Computed values

Mo2 Nb1 P4 Ta1 [Amm2] by PBE → volume 15 Å³ per atom
Sb4S3Se3 [P21/m], -0.5% biaxial strain in the (001) plane by PET-MAD-S 1.6+D3(BJ) (machine-learned potential) → volume 26 Å³ per atom
body-centered tetragonal zinc oxide by LDA → volume 12 Å³ per atom [measured: ZnO (P63mc): volume = 11.80 Å³/atom (diffraction)]
Au3 In1 O2 [Cmme] by LDA (remark: doubtful: it relaxed to a cell whose proportions differ from the given one's by over 8%) → volume 18 Å³ per atom
C4 Ge4 Si5 Sn3 [P3m1], at 5 GPa by PBEsol → volume 17 Å³ per atom
In3PAs2 [Pmm2] by PBEsol → volume 27 Å³ per atom
Bi2 Si1 Zn1 [P4/mmm] by PBEsol → volume 23 Å³ per atom
Bi1 Cu1 Te2 [R3m] by LDA → volume 31 Å³ per atom
C6 Hf1 Ta5 [C2/m] by PBE → volume 11 Å³ per atom
Mo2 Nb1 Re1 S8 [Imm2], (010)-plane biaxial strain: +1.5% by PET-MAD-S 1.6+D3(BJ) (machine-learned potential) → volume 18 Å³ per atom
Mo1 Nb1 Se8 W2 [Imm2], at 1.5 GPa by GFN1-xTB (tight binding) → volume 18 Å³ per atom
Ga1 O3 Y1 [R-3c] by PBE → volume 11 Å³ per atom